compound; symmetry; case; method; remark; result; measured
MnCo2Pd; P4mm, tetragonal; under 9 GPa pressure; DFT (r2SCAN); -; "a-axis lattice constant 2.720 angstrom; cell parameter along the c axis 6.591 angstrom; crystal density 9.510 g cm⁻³; average nearest-neighbor distance 2.453 angstrom; minimum first-shell distance around Co 2.339 angstrom; longest Co bond length in the first coordination shell 2.965 angstrom"; -
monoclinic silicon monoarsenide; C2/m, monoclinic; under 6 GPa pressure; r2SCAN+D3(BJ); -; "a-axis lattice constant 14.76 angstrom; lattice parameter b 3.621 angstrom; cell parameter along the c axis 9.027 angstrom; crystal density 4.340 g cm⁻³; average nearest-neighbor distance 2.320 angstrom; minimum first-shell distance around As 2.338 angstrom"; "SiAs (C2/m): b = 3.668, c = 9.529 Å (X-ray diffraction, on the paper's own axes); SiAs (C2/m) at ambient pressure: density = 3.76 g/cm³"
Ag2Au; I4/mmm, tetragonal; ε_biax = +3% in the (001) plane; DFT (r2SCAN); -; "a-axis lattice constant 2.987 angstrom; cell parameter along the c axis 11.78 angstrom; crystal density 13.04 g cm⁻³; average nearest-neighbor distance 2.882 angstrom; minimum first-shell distance around Au 2.885 angstrom; longest Au bond length in the first coordination shell 2.987 angstrom"; -
Ta2Pb; I4/mmm, tetragonal; -; DFT (r2SCAN); -; "a-axis lattice constant 3.578 angstrom; cell parameter along the c axis 9.264 angstrom; crystal density 15.94 g cm⁻³; average nearest-neighbor distance 2.911 angstrom; minimum first-shell distance around Pb 2.993 angstrom; longest Pb bond length in the first coordination shell 3.014 angstrom"; -
CuAlSSe; I212121, orthorhombic; -; hybrid DFT (HSE06); -; "a-axis lattice constant 5.470 angstrom; lattice parameter b 5.500 angstrom; cell parameter along the c axis 10.76 angstrom; crystal density 4.135 g cm⁻³; average nearest-neighbor distance 2.320 angstrom; avg. distance from Al to its 4 NNs 2.332 angstrom"; -
MgFePt2; P4/mmm, tetragonal; ε_biax = -0.5% in the (001) plane; DFT (r2SCAN); -; "a-axis lattice constant 2.838 angstrom; cell parameter along the c axis 7.270 angstrom; crystal density 13.33 g cm⁻³; average nearest-neighbor distance 2.681 angstrom; minimum first-shell distance around Mg 2.763 angstrom; longest Mg bond length in the first coordination shell 2.838 angstrom"; -
orthorhombic lanthanum gallium oxide; -; ε_biax = -0.75% in the (001) plane; DFT (r2SCAN); -; "a-axis lattice constant 5.460 angstrom; lattice parameter b 7.724 angstrom; cell parameter along the c axis 5.555 angstrom; crystal density 7.277 g cm⁻³; average nearest-neighbor distance 2.060 angstrom; minimum first-shell distance around Ga 1.971 angstrom"; "LaGaO3 (Pnma): a = 5.492 Å (295 K, diffraction, on the paper's own axes); unstrained LaGaO3 (perovskite, Pnma): density = 7.208 g/cm³ (from unit-cell volume)"
VSCl; C2/m, monoclinic; -; rVV10; -; "a-axis lattice constant 12.08 angstrom; lattice parameter b 3.272 angstrom; cell parameter along the c axis 5.822 angstrom; crystal density 3.456 g cm⁻³; average nearest-neighbor distance 2.369 angstrom; ∠(a, c) of the conventional cell 98.46 deg"; -
V3Mo3Sb2; R32; -; DFT (r2SCAN); -; "a-axis lattice constant 7.066 angstrom; cell parameter along the c axis 8.635 angstrom; crystal density 9.129 g cm⁻³; average nearest-neighbor distance 2.561 angstrom"; -
CdHg2ZnTe4; Pmm2; -; DFT (r2SCAN); -; "a-axis lattice constant 4.560 angstrom; lattice parameter b 9.142 angstrom; cell parameter along the c axis 6.440 angstrom; crystal density 6.739 g cm⁻³; average nearest-neighbor distance 2.744 angstrom"; -
chromium diarsenide (CrAs2); C2/m, monoclinic; uniaxial strain ∥ [001]: +3%; DFT (r2SCAN); -; "a-axis lattice constant 8.891 angstrom; lattice parameter b 3.173 angstrom; cell parameter along the c axis 7.620 angstrom; crystal density 7.268 g cm⁻³; average nearest-neighbor distance 2.457 angstrom; minimum first-shell distance around Cr 2.449 angstrom"; -
Ag4In3SnSb4; Pm, monoclinic; -; DFT-PBEsol; doubtful: the k-mesh, or the interpolation on it, may be too coarse; "a-axis lattice constant 6.878 angstrom; lattice parameter b 5.804 angstrom; cell parameter along the c axis 6.880 angstrom"; -
Ti3S2Se4; P3m1, trigonal; -; r2SCAN+D3(BJ); -; "a-axis lattice constant 3.489 angstrom; cell parameter along the c axis 17.85 angstrom; crystal density 4.621 g cm⁻³; average nearest-neighbor distance 2.486 angstrom"; -
NiAu2Zn3; P4/mmm, tetragonal; -; DFT (r2SCAN); -; "a-axis lattice constant 2.988 angstrom; cell parameter along the c axis 9.594 angstrom; crystal density 12.58 g cm⁻³; average nearest-neighbor distance 2.612 angstrom"; -
Br3F; Cmc21, orthorhombic; under 2 GPa pressure; HSE06+D3; -; "a-axis lattice constant 6.728 angstrom; lattice parameter b 8.257 angstrom; cell parameter along the c axis 7.357 angstrom; crystal density 4.204 g cm⁻³; average nearest-neighbor distance 2.102 angstrom; minimum first-shell distance around F 1.865 angstrom"; -
L12 TiPd3; Pm-3m, cubic; uniaxial strain ∥ [111]: +3%; DFT (r2SCAN); -; "a-axis lattice constant 3.915 angstrom; crystal density 10.17 g cm⁻³; average nearest-neighbor distance 2.734 angstrom; minimum first-shell distance around Ti 2.734 angstrom; longest Ti bond length in the first coordination shell 2.802 angstrom; average transverse strain -0.681 %"; unstrained TiPd3 (Pm-3m): a = 3.82 Å (diffraction)
HgZn4STe4; R3m; +0.5% uniaxial strain along [1-100]; DFT (r2SCAN); -; "a-axis lattice constant 4.301 angstrom; cell parameter along the c axis 52.71 angstrom; crystal density 5.948 g cm⁻³; average nearest-neighbor distance 2.577 angstrom; minimum first-shell distance around Te 2.630 angstrom; longest Te bond length in the first coordination shell 2.781 angstrom"; -
stannite CCdTS; I-42m, tetragonal; -; hybrid DFT (HSE06); -; "a-axis lattice constant 5.617 angstrom; cell parameter along the c axis 10.91 angstrom; crystal density 4.692 g cm⁻³; average nearest-neighbor distance 2.378 angstrom; minimum first-shell distance around Cd 2.546 angstrom; longest Cd bond length in the first coordination shell 2.546 angstrom"; a = 5.586 Å (tetragonal), density = 4.77 g/cm³ (tetragonal, X-ray density)
ScPtCu2; P4/mmm, tetragonal; under 10 GPa pressure; DFT (r2SCAN); -; "a-axis lattice constant 3.774 angstrom; cell parameter along the c axis 3.870 angstrom; crystal density 11.06 g cm⁻³; average nearest-neighbor distance 2.669 angstrom; average Cu-site bond length (12 nearest neighbors) 2.692 angstrom"; -
AsOF; Pna21; +1% uniaxial strain along [001]; r2SCAN+D3(BJ); -; "a-axis lattice constant 5.943 angstrom; lattice parameter b 7.759 angstrom; cell parameter along the c axis 4.370 angstrom; crystal density 3.624 g cm⁻³; average nearest-neighbor distance 1.769 angstrom; minimum first-shell distance around O 1.773 angstrom"; -
Si2CGe; P-4m2, tetragonal; under 5 GPa pressure; DFT (r2SCAN); -; "a-axis lattice constant 3.404 angstrom; cell parameter along the c axis 5.009 angstrom; crystal density 4.027 g cm⁻³; average nearest-neighbor distance 2.046 angstrom; minimum first-shell distance around Si 1.969 angstrom; longest Si bond length in the first coordination shell 1.969 angstrom"; -
Y2Si3; Imm2, orthorhombic; -; DFT (r2SCAN); -; "a-axis lattice constant 3.865 angstrom; lattice parameter b 4.035 angstrom; cell parameter along the c axis 13.78 angstrom; crystal density 4.049 g cm⁻³; average nearest-neighbor distance 2.582 angstrom"; -
La3CuGa2; P4/mmm, tetragonal; -; DFT (r2SCAN); -; "a-axis lattice constant 3.663 angstrom; cell parameter along the c axis 11.63 angstrom; crystal density 6.595 g cm⁻³; average nearest-neighbor distance 3.216 angstrom; avg. distance from Cu to its 8 NNs 3.180 angstrom"; -
Zr2TiSSe5; Cm, monoclinic; under 1 GPa pressure; r2SCAN+D3(BJ); -; "a-axis lattice constant 13.55 angstrom; lattice parameter b 3.673 angstrom; cell parameter along the c axis 8.693 angstrom; crystal density 5.227 g cm⁻³; average nearest-neighbor distance 2.569 angstrom; minimum first-shell distance around S 2.425 angstrom"; -